Calculations on La3PdGe3 (Imm2) with DFT (PBEsol) yield an electronic DOS in a window of about ±0.4 eV centered on the Fermi energy of 0.774 states/eV per atom.
Calculations on a neutral Se vacancy (site 6 of 6) in Cd5Zn3Se6Te2 (R3m) (48-atom cell) with HSE06 hybrid DFT yield an avg. 1NN radial relaxation around the defect (+ outward, − inward) of 0.055 angstrom and a maximum host-atom displacement Δr_max of 0.884 angstrom.
With DFT-LDA, we obtain for the neutral Y vacancy (V_Y) in intermetallic YAu₂GaAl (P4/nmm) (30-atom simulation cell, with respect to the elemental phases) (remark: doubtful: it includes the strain energy of another functional's geometry) an energy of formation of 4.20 eV.
With rev-vdW-DF2, we obtain for Au-site Ag (Ag_Au) in intermetallic Nb₃Au₂ (I4/mmm) (1 in every 10 substituted) (remark: doubtful: it includes the strain energy of another functional's geometry) a substitutional energy of 0.64 eV.
With HSE06 hybrid DFT, we obtain for a (010) slab of gold cobalt sulfide AuCoS₂ (P2/c) (film thickness 16.6 Å) an ionization potential (IP) of 5.32 eV.
Calculations on Cd-site Ge (Ge_Cd) in B1 CdS (1 in every 27 substituted) with r2SCAN meta-GGA (remark: doubtful) yield a substitutional energy of 0.96 eV.
With r²SCAN+rVV10, we obtain for a neutral H interstitial in RbMnVBr6 (P312) (27-atom cell) (remark: doubtful: the cells may be in different spin or electronic states, so their differences needn't come from the stated change) an electronic DOS in a window of about ±0.4 eV centered on the Fermi energy of 0.201 states/eV per atom.
With PBEsol0, we obtain for cubic InN a computed maximum gap around the Fermi energy of 1.063 eV and a computed gap between the highest occupied and lowest unoccupied levels of 1.063 eV. As measured, it has a band gap of 0.61 eV (zincblende, direct).
Calculations on the (110) surface of RuIr2NiAl4 (P4mm) (10.5 Å film) with SOGGA yield a workfunction of 4.94 eV.
With r²SCAN+rVV10, we obtain for a neutral Si vacancy (next to 2 Hf, 6 Ni and 1 Ti) in Hf2TiNi4Si4 (Immm) (33-atom cell) an electronic DOS in a window of about ±0.4 eV centered on the Fermi energy of 0.449 states/eV per atom.
With HSE06 hybrid DFT, we obtain for a neutral Sc-on-Pt antisite in Sc4Pt2AgCu (R-3m) (32-atom cell) an electronic DOS in a window of about ±0.4 eV centered on the Fermi energy of 0.525 states/eV per atom.
With DFT-LDA, we obtain for the barium iridium arsenide BaIrAs₂ (Cmcm) (remark: doubtful: it includes the strain energy of another functional's geometry) an E_form of -0.76 eV per atom.
Calculations on intermetallic Ba₅Bi₃ (P6₃/mcm) with r²SCAN+rVV10+SOC yield an electronic DOS in a window of about ±0.4 eV centered on the Fermi energy of 0.402 states/eV per atom.
Calculations on D019 Co₃Mo with DFT (PBEsol) yield an a-axis lattice constant of 5.039 angstrom and a c of 4.031 angstrom. Experiment gives it a = 5.125, c = 4.112 Å (diffraction).
With HSE06 hybrid DFT, we obtain for the neutral Al vacancy (V_Al) in AlInBSb₃ (Imm2) (supercell of 30 atoms) an electronic DOS in a window of about ±0.4 eV centered on the Fermi energy of 0.206 states/eV per atom.
With DFT (PBEsol), we obtain for a neutral W vacancy in W4Cr5 (I4/mmm) (27-atom cell) an electronic DOS in a window of about ±0.4 eV centered on the Fermi energy of 0.783 states/eV per atom.